First-principles data

- trigonal ordered Mg0.5Cd0.5S0.5Te0.5 (P3m1), +2% equibiaxial strain in (0001): PET-OMAD-S (machine-learned potential) lowest optical phonon at the zone centre (negative if imaginary) 38.60 cm⁻¹
- monoclinic Ge11C3 (Cm): PET-OMAD-S (machine-learned potential) lowest optical phonon at the zone centre (negative if imaginary) 66.27 cm⁻¹
- tetragonal Sr6N2PSb (P4/mmm), with the lattice vectors of Ca6N2PSb: PET-OMat-S (machine-learned potential) lowest optical phonon at the zone centre (negative if imaginary) 37.23 cm⁻¹
- tetragonal FeRu (P4/mmm), -0.5% [100] uniaxial strain: SevenNet-l3i5 (machine-learned potential) lowest optical phonon at the zone centre (negative if imaginary) 104.0 cm⁻¹
- monoclinic HfTi2VO8 (Cm): PET-OMat-S+D3(BJ) (machine-learned potential) lowest optical phonon at the zone centre (negative if imaginary) 77.49 cm⁻¹
- cubic ordered PbTe0.75Se0.25 (Pm-3m), with the lattice vectors of Ba4Te3Se: DFT-PBEsol lowest optical phonon at the zone centre (negative if imaginary) -88.63 cm⁻¹
- trigonal ordered In0.25Ga0.5Al0.25Se (P3m1): PET-MAD-S 1.6+D3(BJ) (machine-learned potential) lowest optical phonon at the zone centre (negative if imaginary) 13.07 cm⁻¹
- tetragonal ordered Hf0.5Zr0.5O2 (P-4m2), -1.5% equibiaxial strain in (001): DFT-PBE lowest optical phonon at the zone centre (negative if imaginary) 89.23 cm⁻¹
- tetragonal Pb2TiCrO6 (P4/mmm): PET-OMat-S (machine-learned potential) lowest optical phonon at the zone centre (negative if imaginary) -134.0 cm⁻¹
- tetragonal Sr2HfRuO6 (P4/mmm): SevenNet-0 (machine-learned potential) lowest optical phonon at the zone centre (negative if imaginary) 51.74 cm⁻¹
- monoclinic RuFeTe2Se2 (P2/m), under biaxial strain of +1.5% in the (100) plane, other dimensions fixed: DFT-r2SCAN (remark: doubtful) lowest optical phonon at the zone centre (negative if imaginary) 112.1 cm⁻¹
- orthorhombic FePt2Ni (Pmmm): EAM (force field) lowest optical phonon at the zone centre (negative if imaginary) 68.47 cm⁻¹
- tetragonal LuFe2B2C (I4/mmm): PET-OMat-S (machine-learned potential) lowest optical phonon at the zone centre (negative if imaginary) 112.7 cm⁻¹
- trigonal Zr2HfN3 (P-3m1): DFT-PBEsol lowest optical phonon at the zone centre (negative if imaginary) 124.4 cm⁻¹
- wurtzite boron nitride, -0.75% equibiaxial strain in (0001): DFT-PBEsol lowest optical phonon at the zone centre (negative if imaginary) 470.9 cm⁻¹, mean electronic relative permittivity 4.568 [observed: unstrained BN (phase not stated): electronic permittivity 4.5]
- ZrGeO4 (P21212): SevenNet-0 (machine-learned potential) lowest optical phonon at the zone centre (negative if imaginary) 128.0 cm⁻¹
- 2H-silicon carbide (P63mc), +3% equibiaxial strain in (0001): DFT-PBE lowest optical phonon at the zone centre (negative if imaginary) 257.2 cm⁻¹, mean electronic relative permittivity 7.210 [observed: unstrained SiC (P63mc): electronic permittivity 6.51 (in the basal plane, long-wavelength limit of Cauchy fit to measured indices)]
- monoclinic MnFe3 (C2/m): MEAM (force field) lowest optical phonon at the zone centre (negative if imaginary) 103.3 cm⁻¹
- HfZr3O8 (C222): MACE-MPA-0+D3(BJ) (machine-learned potential) lowest optical phonon at the zone centre (negative if imaginary) 95.61 cm⁻¹
- cubic Cs2PdF6 (Fm-3m), with the lattice vectors of Rb2PdF6: DFT-r2SCAN lowest optical phonon at the zone centre (negative if imaginary) 80.46 cm⁻¹
- Li2PdCd (Fm-3m), on the lattice of Li2PdAg: DFT (LDA) lowest optical phonon at the zone centre (negative if imaginary) 127.7 cm⁻¹
- cubic RuWNiAl (F-43m): PET-OMat-S (machine-learned potential) lowest optical phonon at the zone centre (negative if imaginary) 141.3 cm⁻¹
- tetragonal RbMg2AsSe (I-4m2): DFT-PBEsol lowest optical phonon at the zone centre (negative if imaginary) 31.71 cm⁻¹
- dhcp aluminum (P63/mmc), +2% equibiaxial strain in (0001): revPBE lowest optical phonon at the zone centre (negative if imaginary) 82.59 cm⁻¹
- SrH2 (Pnma), on the lattice of BaH2: DFT-PBEsol lowest optical phonon at the zone centre (negative if imaginary) 51.05 cm⁻¹, mean electronic relative permittivity 4.084, long-wavelength refractive index (mean over directions) 2.021
- L12 ScAl3 (Pm-3m): DFT-PBE lowest optical phonon at the zone centre (negative if imaginary) 230.5 cm⁻¹
- trigonal ordered In0.5Al0.5N (P3m1), 4.5 GPa: PET-OMat-S (machine-learned potential) lowest optical phonon at the zone centre (negative if imaginary) 144.9 cm⁻¹
- Al4P3Bi (Amm2): DFT-r2SCAN lowest optical phonon at the zone centre (negative if imaginary) 49.89 cm⁻¹
- nickeline (nickel arsenide), -3% equibiaxial strain in (0001): DFT-PBE lowest optical phonon at the zone centre (negative if imaginary) 147.0 cm⁻¹
- monoclinic YInGa2N4 (P2/m): PET-MAD-S 1.6 (machine-learned potential) lowest optical phonon at the zone centre (negative if imaginary) 92.54 cm⁻¹
- Bi3AlO6 (R3): MACE-MPA-0 (machine-learned potential) lowest optical phonon at the zone centre (negative if imaginary) 68.86 cm⁻¹
- Ag3Sb (Pm-3m): DFT-PBE lowest optical phonon at the zone centre (negative if imaginary) 77.04 cm⁻¹